## 2H-S$_2$Sn
PBE+D3(BJ) results
cell parameter a: 3.667 Å
lattice constant c: 5.799 Å
density ρ: 4.495 g/cm^3
average nearest-neighbor distance: 2.582 Å
experiment: a = 3.638, c = 5.88 Å (CdI2 (brucite) type, one-layer hexagonal, single crystal, 300 K, single-crystal X-ray diffraction), density 4.5 g/cm³ (288 to 298 K)